HSEsol gives antiperovskite Mg3AsN (Pm-3m) a computed band gap of 2.29 eV.

PBE predicts that TiHg (P4/mmm) has a V/N of 18.9 Å3/atom. In the lab, TiHg (P4/mmm) shows a volume of 18.29 Å³/atom (diffraction).

r²SCAN predicts that RbCr3O8 (C2/m) has a ΔH_f of -2.07 eV/atom.

r²SCAN gives barium tetraborate (Pmn21) a D_calc of 4.56 g/cm3, an energy above the convex hull of competing phases of -13 meV atom⁻¹ and an atomisation energy per atom of 6.70 eV/atom. In the lab, BaB4O7 (monoclinic, P21/c) shows a density of 3.57 g/cm³ (single crystal).